Calculated properties

Experiment gives RbCaF3 (Pm-3m) a volume of 17.56 Å³/atom (diffraction). Within PBEsol, cubic RbCaF3 is found to have a mean atomic volume of 17.5 Å³ per atom.

Nb2CN (R-3m) (+1.5% biaxial strain in the (10-10) plane) was studied in PBEsol, where its mean atomic volume equals 11.0 Å³ per atom.

Within MACE-MPA-0 (machine-learned potential), Nb3CS2 (P-3m1) is found to have a mean atomic volume of 14.4 Å³ per atom.

Ti2Ru4RhAl3 (P4mm) (-2.25% biaxial strain in the (110) plane) was studied in PBEsol, where its mean atomic volume equals 13.2 Å³ per atom.

When BiVO4 (Pbcn) is measured, the volume is 13.51 Å³/atom (diffraction). BiVO4 (P2/m) was studied in MACE-MPA-0 (machine-learned potential) (remark: doubtful: it relaxed to a cell whose proportions differ from the given one's by over 8%), where its mean atomic volume equals 12.9 Å³ per atom.

As measured, Pt (Fm-3m) has a volume of 15.09 Å³/atom (diffraction). Within SCAN, fcc Pt is found to have a mean atomic volume of 14.8 Å³ per atom.

Within GFN1-xTB (tight binding), Ge13Si3 (Cm) is found to have a mean atomic volume of 23.9 Å³ per atom.

IrPt2NiSi4 (Pm) (-3% biaxial strain in the (100) plane) was studied in LDA, where its mean atomic volume equals 13.3 Å³ per atom.

Al5NP4 (Imm2) (+0.8% uniaxial strain along [010]) was studied in PBE+D3, where its mean atomic volume equals 18.3 Å³ per atom.

Within r2SCAN, Pb2Cd2SnS5 (R3m) is found to have a mean atomic volume of 23.6 Å³ per atom.

Within EAM (force field), Fe3Co2Ni (Cmmm) (-1% biaxial strain in the (001) plane) (remark: doubtful: it relaxed to a cell whose proportions differ from the given one's by over 8%) is found to have a mean atomic volume of 11.4 Å³ per atom.

BiSbTe2 (P3m1) (-2.4% biaxial strain in the (0001) plane) was studied in PBE+D3, where its mean atomic volume equals 33.0 Å³ per atom.

Within PBE, BaCaSi4 (P2/m) (+2% uniaxial strain along [010]) is found to have a mean atomic volume of 24.0 Å³ per atom.

In experiments on ScAs (Fm-3m), the volume is 20.39 Å³/atom (diffraction). Within PBEsol, rock-salt ScAs (Fm-3m) is found to have a mean atomic volume of 19.8 Å³ per atom.

Te2SiO6 (P21/c) was studied in LDA, where its mean atomic volume equals 13.0 Å³ per atom.

B2 IrAl (Pm-3m) was studied in SCAN, where its mean atomic volume equals 13.0 Å³ per atom.